* monoclinic Br8 Li2 Pb3 [C2/m]: r2SCAN+rVV10 shifted to the HSE06 gap refractive index extrapolated to infinite wavelength 2.05, ε_inf 4.22, real refractive index (589 nm) 2.14, Δn(λ → ∞) 0.035, birefringence value (Δn) at λ = 589 nm 0.039, Abbe value 17
* TiSe [P21/m]: r2SCAN+rVV10 atomic volume 18.5 Å3/atom [expt.: TiSe (P63/mmc): volume = 17.06 Å³/atom (diffraction)]
* hexagonal O1 Sr1 [P63/mmc]: DFT (r2SCAN) 2p-projected electron count per O site in the occupied bands 5.4, centroid of the occupied O 2p PDOS (E_VBM = 0) -1.20 eV
* rhombohedral Te3 Zr2 [R-3]: r2SCAN+rVV10 Zr 4d projected DOS at the Fermi level (states/eV per Zr atom) 0.90, Te 5s projected DOS at the Fermi level (states/eV per Te atom) 0.005, Te 5p projected DOS at the Fermi level (states/eV per Te atom) 0.081
* tetragonal Cu1 P1 Pd5 [P4/mmm]: DFT (r2SCAN) unscreened plasma frequency 5.12 eV, v_F,rms 5.90 ×10⁵ m/s, ρλ 11.7 ×10⁻¹⁶ Ω m², minimum unscreened plasma frequency 5.11 eV, maximum plasma frequency 5.13 eV, product of bulk resistivity and mean free path (ρ_0λ) along the optimal axis 10.9 ×10⁻¹⁶ Ω m²
* monoclinic F12 Ir1 Sb1 Xe1 [Cc]: r2SCAN+rVV10 electron density-of-states effective mass 28 m0, effective density of states in the conduction band at 300 K 3.7e+21 cm^-3, spacing of the two lowest conduction bands in the spin channel of the CBM 0.07 eV, hole effective mass m_p* 19 m0, DOS effective mass m*_DOS (holes) 14 m0, effective DOS N_v (T = 300 K) 1.3e+21 cm^-3
* orthorhombic H2 K1 N1 O3 S1 [Pbcm]: DFT (r2SCAN) electric field gradient V_zz at K -0.60 ×10²¹ V/m², EFG asymmetry parameter η at the K site 0.05, absolute value of eQV_zz/h at the potassium nucleus 0.879 MHz, highest-frequency K NQR line 0.440 MHz, electric field gradient V_zz at N -8.58 ×10²¹ V/m², EFG asymmetry parameter η at the N site 0.36
* tetragonal Mg5 Pd1 Zn4 [P4/mmm]: DFT (r2SCAN) (remark: metallic, and in good metals electrons carry most of the heat) Pugh ratio (K/G) 2.31, longitudinal sound velocity v_L 4.60 km s⁻¹, transverse sound velocity 2.41 km s⁻¹, average acoustic velocity 2.69 km s⁻¹, T_D 312 K, minimum lattice contribution to the thermal conductivity 0.79 W/m-K
* orthorhombic Au5 In1 Pd6 [Cmmm]: DFT (r2SCAN) interband part of Im ε(ω) at a photon energy of 0.5 eV 37, interband part of Im ε(ω) at a photon energy of 0.75 eV 25, interband part of Im ε(ω) at a photon energy of 1 eV 25, interband part of Im ε(ω) at a photon energy of 1.25 eV 26, interband part of Im ε(ω) at a photon energy of 1.5 eV 22, interband part of Im ε(ω) at a photon energy of 2 eV 17
* monoclinic Bi2 S4 Zn1 [C2/m]: DFT (r2SCAN) atomic volume 23.8 Å3/atom
* tetragonal Mg1 Mn1 Sb1 [P4/nmm]: DFT (r2SCAN) NN Mn–Sb separation 2.78 Å, NN Mg–Sb separation 2.89 Å
* La6OsPt2Cl3 [C2/m]: r2SCAN+rVV10 atomic volume 28.4 Å3/atom
* monoclinic Al1 Ge1 Ta1 [C2/c]: DFT (r2SCAN) 4p-projected electron count per Ge site in the occupied bands 2.7, mean energy of the filled germanium 4p states measured from the Fermi level -3.89 eV
* tetragonal Cl5 Fr2 O1 Ta1 [I4mm]: r2SCAN+rVV10 5d-projected electron count per Ta site in the occupied bands 2.7, centroid of the occupied Ta 5d PDOS (E_VBM = 0) -2.82 eV, 2p-projected electron count per O site in the occupied bands 4.7, centroid of the occupied O 2p PDOS (E_VBM = 0) -1.99 eV, 3p-projected electron count per Cl site in the occupied bands 5.5, centroid of the occupied Cl 3p PDOS (E_VBM = 0) -1.48 eV
* rhombohedral Hf3 Ir4 Mg1 [R-3m]: DFT (r2SCAN) NN Hf–Ir separation 2.73 Å, NN Mg–Ir separation 2.83 Å
* orthorhombic Br1 Cu1 S3 [Pmna]: DFT (r2SCAN) electron density-of-states effective mass 1.5 m0, effective density of states in the conduction band at 300 K 4.4e+19 cm^-3, energy separation to the next conduction band 0.00 eV, hole effective mass m_p* 2.5 m0, DOS effective mass m*_DOS (holes) 2.7 m0, effective DOS N_v (T = 300 K) 1.1e+20 cm^-3
* monoclinic B1 S3 Tl3 [P21/m]: DFT (r2SCAN) electron density-of-states effective mass 0.69 m0, effective density of states in the conduction band at 300 K 1.4e+19 cm^-3, energy separation to the next conduction band 0.24 eV, hole effective mass m_p* 0.65 m0, DOS effective mass m*_DOS (holes) 1.2 m0, effective DOS N_v (T = 300 K) 3.2e+19 cm^-3
* orthorhombic Al3 Co4 Ge1 [Pmmm]: DFT (r2SCAN) unscreened plasma frequency 4.24 eV, v_F,rms 5.79 ×10⁵ m/s, ρλ 16.7 ×10⁻¹⁶ Ω m², minimum unscreened plasma frequency 3.82 eV, maximum plasma frequency 4.85 eV, product of bulk resistivity and mean free path (ρ_0λ) along the optimal axis 12.5 ×10⁻¹⁶ Ω m²
* trigonal Br2 C1 Gd2 [P-3m1]: r2SCAN + SOC spin contribution to the magnetization 1.34 T
* LiBaBiS3 [P21/m]: r2SCAN+rVV10 atomic volume 25.4 Å3/atom
* orthorhombic Ag2 Mg1 S4 Te1 [Imma]: DFT (r2SCAN) Ag 4d projected DOS at the Fermi level (states/eV per Ag atom) 0.021, Te 5s projected DOS at the Fermi level (states/eV per Te atom) 0.023, Te 5p projected DOS at the Fermi level (states/eV per Te atom) 0.10, S 3p projected DOS at the Fermi level (states/eV per S atom) 0.053
* tetragonal Pt1 Rh9 W2 [P4/mmm]: DFT (r2SCAN) interband part of Im ε(ω) at a photon energy of 3 eV 26, interband part of Im ε(ω) at a photon energy of 5 eV 6.9
* monoclinic Ni1 Np1 Rb1 S3 [P21/m]: r2SCAN+rVV10 absolute value of eQV_zz/h at the nickel nucleus 19.8 MHz, highest-frequency Ni NQR line 10.3 MHz
* tetragonal Cr1 Fe1 V4 [P4/mmm]: DFT (r2SCAN) R(450 nm) 54 %, R(550 nm) 56 %, R(633 nm) 56 %, R(650 nm) 57 %